According to PBEsol, tetragonal In2B3N5 in I-4m2, tetragonal has a volume per atom of 9 Å^3/atom. At the PBEsol level, tetragonal Au9AgIn2 in I4/mmm, tetragonal (ordered, space group I4/mmm, 56% unlike pairs) shows a volume per atom of 18 Å^3/atom. At the rev-vdW-DF2 level, SnSe2 in R-3m (+2% uniaxial strain along [11-20]) shows a volume per atom of 27 Å^3/atom. In the lab, unstrained SnSe2 (P-3m1) shows a volume of 25.64 Å³/atom (diffraction). According to WC, SrCa2Te3 in P-3m1 has a volume per atom of 33 Å^3/atom. According to MACE-MPA-0 (machine-learned potential), Bi2Te3O10 in C2/c (-2.25% biaxial strain in the (001) plane) (remark: doubtful: it relaxed to a cell whose proportions differ from the given one's by over 8%) has a volume per atom of 17 Å^3/atom. At the PBEsol level, orthorhombic Cd2LaRh in Cmcm, orthorhombic (uniaxial strain ∥ [010]: +3%) (remark: doubtful: it relaxed to a cell whose proportions differ from the given one's by over 8%) shows a volume per atom of 22 Å^3/atom. According to PBEsol, monoclinic NaTiPO5 in C2/c, monoclinic has a volume per atom of 11 Å^3/atom. According to PBEsol, orthorhombic BaTeBr in Immm, orthorhombic has a volume per atom of 38 Å^3/atom.